{"compound": "MgNiSi", "space_group": "P4/nmm", "system": "(100) surface, 9.6 Å film", "method": "DFT (r2SCAN)", "surface energy [J/m²]": 1.34}
{"compound": "Mo2TaN3", "space_group": "P-31m, #162", "method": "DFT (r2SCAN)", "density of states within about 0.4 eV of the Fermi level [states/eV per atom]": 0.405}
{"compound": "ZrS2Br2", "space_group": "P-1, #2", "system": "2D form, thickness of 4 layers", "method": "rev-vdW-DF2", "remark": "doubtful: the cell may not be fully relaxed", "ionization potential [eV]": 6.21}
{"compound": "Co2B", "space_group": "I4/mcm, #140", "method": "WC", "density of states within about 0.4 eV of the Fermi level [states/eV per atom]": 1.050, "spin polarisation near the Fermi level [%]": -49.27, "largest spin moment on one atom [μB]": 0.999, "measured": "ordered moment 0.8 μB (tetragonal CuAl2-type, for Co)"}
{"compound": "TiHfGe2O8", "space_group": "P2, #3", "system": "substitutional Si impurity at the Ge site (Si(Ge)) (site 1 of 2), 1 of 8 replaced", "method": "DFT (LDA)", "theoretical widest gap near the Fermi level [eV]": 2.499, "theoretical gap between filled and empty levels [eV]": 2.499}
{"compound": "Ir7Mo", "space_group": "Fm-3m, #225", "system": "substitutional Ag impurity at the Ir site (Ag(Ir)) (next to 12 Ir), 1 of 28 replaced", "method": "DFT (r2SCAN)", "remark": "doubtful", "substitution energy [eV]": 1.42}
{"compound": "LiKS(100)", "space_group": "P4/nmm, #129", "system": "film thickness 12.8 Å", "method": "hybrid DFT (HSE06)", "theoretical band gap [eV]": 3.34}
{"compound": "Zn3AgBa2Sb4", "space_group": "C222, #21", "system": "substitutional Sn impurity at the Sb site (Sn(Sb)) (site 1 of 3), 1 of 12 replaced", "method": "PET-OMAD-S (machine-learned potential)", "remark": "doubtful", "substitution energy [eV]": 0.11}
{"compound": "PdRh8(100)", "space_group": "I4/mmm, #139", "system": "film thickness 8.0 Å", "method": "DFT-PBEsol", "work function [eV]": 4.57}
{"compound": "V2Se3", "space_group": "P21/m", "system": "(010) surface, 8.2 Å film", "method": "DFT (r2SCAN)", "surface energy [J/m²]": 0.73}
{"compound": "SnPt6Ti", "space_group": "P4/mmm, #123", "method": "WC", "density of states within about 0.4 eV of the Fermi level [states/eV per atom]": 0.457}
{"compound": "ZnRuLaBa3O8", "space_group": "Amm2, #38", "method": "DFT-PBEsol", "remark": "doubtful", "mean electron mass [electron masses]": 1.75}